Calculated properties

r²SCAN+rVV10 run on HfTl₂Li₂Se₄ in P4₂/nnm finished: net magnetic moment μ = 0.0 μB/atom
HSE run on Al₂MgS₄ in R3m finished: calculated E_gap = 1.2 eV; vs experimental value: Al2MgS4 (Pnma): optical gap = 4.33 eV (at 13 K, by optical absorption, on a single crystal)